Ca2RhPt3 in R-3m, No. 166 was studied in r2SCAN meta-GGA, where its a equals 5.386 Å, its unit cell dimension c equals 13.14 Å, its crystal density equals 11.60 g/cm3, its mean nearest-neighbour (NN) spacing equals 2.837 Å, its shortest Ca–neighbor distance in the first coordination shell equals 3.140 Å and its longest center-to-vertex distance in the Ca coordination polyhedron equals 3.304 Å.
Within HSE06 hybrid DFT, Cs3Au2I in Immm, No. 71 is found to have an a of 5.356 Å, a unit-cell parameter b of 7.620 Å, a unit cell dimension c of 16.10 Å, a crystal density of 4.646 g/cm3, a mean nearest-neighbour (NN) spacing of 3.748 Å and a mean interatomic distance between cesium and its 6 nearest neighbouring atoms of 3.799 Å.
Within r2SCAN meta-GGA, Bi2Te2O7 in C2/m, No. 12 (-1% uniaxial strain along [100]) is found to have an a of 8.080 Å, a unit-cell parameter b of 7.850 Å, a unit cell dimension c of 5.906 Å, a crystal density of 7.034 g/cm3, a mean nearest-neighbour (NN) spacing of 2.016 Å and a shortest Te–neighbor distance in the first coordination shell of 1.898 Å.
Within r2SCAN meta-GGA, Ta6C3N in R3, No. 146 is found to have an a of 5.399 Å, a unit cell dimension c of 15.04 Å, a crystal density of 14.91 g/cm3 and a mean nearest-neighbour (NN) spacing of 2.148 Å.
Within r2SCAN meta-GGA, monoclinic HfO2 (at 4 GPa) is found to have an a of 5.047 Å, a unit-cell parameter b of 5.157 Å, a unit cell dimension c of 5.202 Å, a crystal density of 10.46 g/cm3, a mean nearest-neighbour (NN) spacing of 2.058 Å and a shortest Hf–neighbor distance in the first coordination shell of 2.029 Å. As measured, HfO2 (P21/c) has a = 5.116, b = 5.172, c = 5.295 Å (on the paper's own axes). As measured, HfO2 (monoclinic, baddeleyite type, P21/c) at ambient pressure has a density of 10.108 g/cm³ (298 K, X-ray density).
InAlN2 in R-3m, No. 166 (+3.6% biaxial strain in the (0001) plane) was studied in r2SCAN meta-GGA, where its a equals 3.187 Å, its unit cell dimension c equals 15.09 Å, its crystal density equals 6.375 g/cm3, its mean nearest-neighbour (NN) spacing equals 2.187 Å, its shortest In–neighbor distance in the first coordination shell equals 2.323 Å and its longest center-to-vertex distance in the In coordination polyhedron equals 2.323 Å.
Within r2SCAN meta-GGA, InGaAl3As5 in Imm2, No. 44 is found to have an a of 4.072 Å, a unit-cell parameter b of 4.072 Å, a unit cell dimension c of 28.81 Å, a crystal density of 4.450 g/cm3 and a mean nearest-neighbour (NN) spacing of 2.478 Å.
Within r2SCAN+D3(BJ), P in P2/m is found to have an a of 4.485 Å, a unit-cell parameter b of 3.288 Å, a unit cell dimension c of 5.566 Å, a crystal density of 2.583 g/cm3, a mean nearest-neighbour (NN) spacing of 2.208 Å and a lattice angle β of the conventional cell of 103.9 degrees. In experiments on P (phase not stated), the density is 1.82 g/cm³ (300 K).
Within r2SCAN meta-GGA, Mg2SiO4 in Fd-3m, No. 227 is found to have an a of 8.052 Å, a crystal density of 3.580 g/cm3, a mean nearest-neighbour (NN) spacing of 1.778 Å and a shortest Mg–X distance (X any atom) of 2.059 Å. Measurements on it find a = 8.076 Å (γ (spinel), 300 K, X-ray diffraction) and a density of 3.56 g/cm³ (spinel, 298 K).
Within r2SCAN meta-GGA, Be2Cd3STe4 in Imm2, No. 44 (at 2 GPa) is found to have an a of 4.181 Å, a unit-cell parameter b of 20.96 Å, a unit cell dimension c of 6.041 Å, a crystal density of 5.633 g/cm3, a mean nearest-neighbour (NN) spacing of 2.424 Å and a shortest Cd–neighbor distance in the first coordination shell of 2.586 Å.
Hf5Hg in P4/mmm, No. 123 was studied in r2SCAN meta-GGA, where its a equals 3.170 Å, its unit cell dimension c equals 13.10 Å, its crystal density equals 13.79 g/cm3 and its mean nearest-neighbour (NN) spacing equals 3.113 Å.
RhCu4 in I4/m, No. 87 was studied in r2SCAN meta-GGA, where its a equals 5.706 Å, its unit cell dimension c equals 3.687 Å, its crystal density equals 9.879 g/cm3, its mean nearest-neighbour (NN) spacing equals 2.520 Å and its mean interatomic distance between copper and its 12 nearest neighbouring atoms equals 2.569 Å.
Sr2AlNbO6 in I4/m, No. 87 was studied in GGA-PBEsol, where its a equals 5.486 Å, its unit cell dimension c equals 7.774 Å, its crystal density equals 5.551 g/cm3 and its mean nearest-neighbour (NN) spacing equals 2.068 Å.
LaSAt in C2/m, No. 12 was studied in r2SCAN+D3(BJ), where its a equals 8.201 Å, its unit-cell parameter b equals 4.734 Å, its unit cell dimension c equals 11.61 Å, its crystal density equals 5.777 g/cm3, its mean nearest-neighbour (NN) spacing equals 3.045 Å and its mean interatomic distance between sulfur and its 4 nearest neighbouring atoms equals 2.847 Å.
Within r2SCAN meta-GGA, Al3As2Sb in I-4m2, No. 119 (+1.5% biaxial strain in the (110) plane) is found to have an a of 4.138 Å, a unit cell dimension c of 17.77 Å, a crystal density of 3.848 g/cm3, a mean nearest-neighbour (NN) spacing of 2.523 Å, a shortest Sb–neighbor distance in the first coordination shell of 2.639 Å and a longest center-to-vertex distance in the Sb coordination polyhedron of 2.639 Å.
Within HSE06 hybrid DFT, NiCN2 in R-3m, No. 166 is found to have an a of 3.172 Å, a unit cell dimension c of 13.84 Å, a crystal density of 4.076 g/cm3, a mean nearest-neighbour (NN) spacing of 1.448 Å, a shortest Ni–neighbor distance in the first coordination shell of 2.130 Å and a longest center-to-vertex distance in the Ni coordination polyhedron of 2.130 Å.
Within GGA-PBEsol, Gd3GaC in Pm-3m, No. 221 is found to have an a of 4.841 Å, a crystal density of 8.101 g/cm3, a mean nearest-neighbour (NN) spacing of 2.621 Å and a mean interatomic distance between carbon and its 6 nearest neighbouring atoms of 2.421 Å.
Within r2SCAN meta-GGA, MoP in P-6m2, No. 187 (+1% biaxial strain in the (0001) plane) is found to have an a of 3.268 Å, a unit cell dimension c of 3.162 Å, a crystal density of 7.206 g/cm3, a mean nearest-neighbour (NN) spacing of 2.462 Å, a shortest P–neighbor distance in the first coordination shell of 2.462 Å and a longest center-to-vertex distance in the P coordination polyhedron of 2.462 Å. When unstrained MoP (P-6m2) is measured, the density is 7.34 g/cm³. When unstrained MoP (WC type, P-6m2) is measured, a = 3.23, c = 3.2 Å.
Within r2SCAN meta-GGA, Be2CdHgTe4 in I-4 is found to have an a of 6.164 Å, a unit cell dimension c of 11.86 Å, a crystal density of 6.200 g/cm3 and a mean nearest-neighbour (NN) spacing of 2.556 Å.
Ni2SnSb in P-6m2, No. 187 was studied in r2SCAN meta-GGA, where its a equals 3.938 Å, its unit cell dimension c equals 5.061 Å, its crystal density equals 8.742 g/cm3 and its mean nearest-neighbour (NN) spacing equals 2.552 Å.
SnSi9 in Imm2, No. 44 was studied in GGA-PBEsol, where its a equals 3.912 Å, its unit-cell parameter b equals 19.59 Å, its unit cell dimension c equals 5.543 Å, its crystal density equals 2.904 g/cm3 and its mean nearest-neighbour (NN) spacing equals 2.370 Å.
Ge3Si5 in R3m, No. 160 (-0.8% uniaxial strain along [0001]) was studied in HSE06 hybrid DFT, where its a equals 3.912 Å, its unit cell dimension c equals 37.98 Å, its crystal density equals 3.547 g/cm3, its mean nearest-neighbour (NN) spacing equals 2.374 Å, its shortest Si–neighbor distance in the first coordination shell equals 2.343 Å and its longest center-to-vertex distance in the Si coordination polyhedron equals 2.398 Å.
Within r2SCAN meta-GGA, In2Ga2As3Sb in P3m1, No. 156 is found to have an a of 4.228 Å, a unit cell dimension c of 14.05 Å, a crystal density of 5.463 g/cm3, a mean nearest-neighbour (NN) spacing of 2.554 Å, a shortest As–neighbor distance in the first coordination shell of 2.471 Å and a longest center-to-vertex distance in the As coordination polyhedron of 2.631 Å.
Within r2SCAN meta-GGA, CaRhN in P42/mmc, No. 131 is found to have an a of 3.738 Å, a unit cell dimension c of 6.920 Å, a crystal density of 5.393 g/cm3, a mean nearest-neighbour (NN) spacing of 2.095 Å and a mean interatomic distance between calcium and its 4 nearest neighbouring atoms of 2.547 Å.
GeSi5 in P2/m, No. 10 was studied in r2SCAN meta-GGA, where its a equals 5.465 Å, its unit-cell parameter b equals 3.875 Å, its unit cell dimension c equals 11.62 Å, its crystal density equals 2.875 g/cm3, its mean nearest-neighbour (NN) spacing equals 2.360 Å and its lattice angle β of the conventional cell equals 90.01 degrees.
TiAuIn2 in P4/mmm, No. 123 (-1.2% uniaxial strain along [001]) was studied in r2SCAN meta-GGA, where its a equals 4.343 Å, its unit cell dimension c equals 4.044 Å, its crystal density equals 10.33 g/cm3, its mean nearest-neighbour (NN) spacing equals 2.967 Å, its shortest Ti–neighbor distance in the first coordination shell equals 2.967 Å and its longest center-to-vertex distance in the Ti coordination polyhedron equals 3.071 Å.
Within r2SCAN meta-GGA, AlB2PAs2 in Imm2, No. 44 (+1.2% uniaxial strain along [010]) is found to have an a of 3.518 Å, a unit-cell parameter b of 10.68 Å, a unit cell dimension c of 5.075 Å, a crystal density of 3.994 g/cm3, a mean nearest-neighbour (NN) spacing of 2.085 Å and a shortest Al–neighbor distance in the first coordination shell of 2.308 Å.
Within GGA-PBEsol, FeCuS in P4/nmm, No. 129 (remark: doubtful) is found to have an a of 2.697 Å, a unit cell dimension c of 10.39 Å and a mean bond length between the S site and its 4 nearest neighbours of 2.202 Å.
MoRu2Ni in P-6m2, No. 187 was studied in r2SCAN meta-GGA, where its a equals 2.718 Å, its unit cell dimension c equals 8.392 Å, its crystal density equals 11.03 g/cm3, its mean nearest-neighbour (NN) spacing equals 2.589 Å, its shortest Ru–neighbor distance in the first coordination shell equals 2.557 Å and its longest center-to-vertex distance in the Ru coordination polyhedron equals 2.718 Å.
LaNiGa3 in I4mm, No. 107 was studied in r2SCAN meta-GGA, where its a equals 4.282 Å, its unit cell dimension c equals 10.22 Å, its crystal density equals 7.210 g/cm3 and its mean nearest-neighbour (NN) spacing equals 2.538 Å.
Within r2SCAN meta-GGA, SrRh3Zn2 in P6/mmm, No. 191 is found to have an a of 5.501 Å, a unit cell dimension c of 3.979 Å, a crystal density of 8.394 g/cm3 and a mean nearest-neighbour (NN) spacing of 2.651 Å.
Within GGA-PBEsol, Y2Ni2Ga in Immm, No. 71 is found to have an a of 4.131 Å, a unit-cell parameter b of 5.285 Å, a unit cell dimension c of 8.176 Å, a crystal density of 6.790 g/cm3 and a mean nearest-neighbour (NN) spacing of 2.610 Å.